Simulation summary

| Crystal | Symmetry | Case | Theory | Remark | Result | observed |
|---|---|---|---|---|---|---|
| Pd₆FeMn | P4/mmm, No. 123 | - | MS2 | - | net moment 1.18 μB per atom | - |
| GeBr₄ | P-43m, No. 215 | (001) in-plane biaxial strain of +3% | rev-vdW-DF2 | doubtful | mean electron mass 0.54 electron masses | - |
| NiPtV | Pmmm, No. 47 | (001) in-plane biaxial strain of -3% | MACE-MPA-0 (machine-learned potential) | - | volume 12.8 Å³ per atom | - |
| Ti₂N | R-3m, No. 166 | - | PET-OMAD-S (machine-learned potential) | - | volume 12.1 Å³ per atom | Ti2N (I41/amd): volume = 12.58 Å³/atom (diffraction) |
| Ta₂NbHf₂C₅ | Imm2, No. 44 | - | PET-OMAD-S (machine-learned potential) | - | bulk modulus 269 GPa | - |
| Cd₂SeSO₈ | Amm2, No. 38 | - | DFT-PBE | - | lattice constant a 7.356 Å; lattice constant b 5.560 Å; lattice constant c 8.530 Å; density 4.415 g/cm³; mean distance to the nearest neighbour 1.696 Å; shortest distance from Se to its first shell of neighbours 1.657 Å | - |
| ordered MoHf₀.₅Ti₀.₅O₄ | Immm, No. 71 | - | DFT-PBEsol | - | net moment 0.33 μB per atom | - |
| β-Ge₃N₄ | P6₃/m, No. 176 | (0001) in-plane biaxial strain of -1.5% | DFT-PBE | doubtful: it includes the strain energy of another functional's geometry | energy relative to the unstrained cell 20.87 meV/atom | - |
| MoSSe | P6₃mc, No. 186 | (0001) in-plane biaxial strain of +2.4% | GFN1-xTB (tight binding) | doubtful: it relaxed to a cell whose proportions differ from the given one's by over 8% | volume 19.7 Å³ per atom | - |
| BaSrTiSnO6 | Pmm2 | - | DFT-PBE | doubtful: it includes the strain energy of another functional's geometry | energy of formation -2.55 eV per atom | - |
| cubic Li3Bi | Fm-3m | - | DFT-PBEsol | - | volume 18.7 Å³ per atom | - |
| ScSbSe2Te | P2/m | - | PET-MAD-S 1.6+D3(BJ) (machine-learned potential) | - | shear modulus (Hill average) 20.62 GPa; Young's modulus (Hill average) 51.03 GPa; Poisson's ratio (Hill average) 0.237 | - |
| In₇NP₃As₃ | Imm2, No. 44 | (001) in-plane biaxial strain of +0.75% | RPBE | doubtful: so small a gap may close between the k-points | calculated band gap 0.06 eV | - |
| HfZrSiGe | Pm | - | DFT-PBE | doubtful: it includes the strain energy of another functional's geometry | energy of formation -0.79 eV per atom | - |
| rhombohedral Al4C3 | R-3m | - | DFT-PBE | - | volume 11.7 Å³ per atom | volume = 11.42 Å³/atom (diffraction) |
| antiperovskite ZnCo₃C | - | - | DFT (r2SCAN) | doubtful | bulk modulus 176 GPa | - |
| HfTiO4 | P-4m2 | at 6 GPa | DFT (LDA) | doubtful | mean electron mass 0.92 electron masses | - |
| MoW₂O₉ | Cmmm, No. 65 | - | DFT (LDA) | - | calculated smallest direct gap 0.998 eV | - |
| Fe₂BaP₂I₂ | Immm, No. 71 | AFM, alternating (001) planes | DFT-PBEsol | - | volume 25.8 Å³ per atom | - |
| In2HfTiSi2 | P-3m1 | - | DFT (LDA) | - | density of states within about 0.2 eV of the Fermi level 0.814 states/eV per atom | - |
| Sn₂Cu₃Ag₃ | Pm, No. 6 | under uniaxial strain of -1% in the [001] direction | PET-MAD-S 1.6 (machine-learned potential) | - | energy relative to the unstrained cell 0.284 meV/atom; uniaxial stress, positive in tension -0.588 GPa | - |
| CeLaFe2Pb2 | P4mm | - | PET-OMat-S (machine-learned potential) | without LO-TO splitting | top optical phonon 173 cm⁻¹ | - |
| SrTiO3 | Pm-3m | at 20 GPa | GW (G₀W₀@PBE) | - | calculated smallest direct gap 3.850 eV | SrTiO3 (Pm-3m) at ambient pressure: smallest direct gap = 3.74 eV (photoelectrolysis quantum efficiency) |
| TiZrO4 | Cmmm | - | GW (G₀W₀@PBE) | - | calculated smallest direct gap 3.729 eV | TiZrO4 (alloy, Pbcn): band gap = 3.65 eV (diffuse reflectance at room temperature) |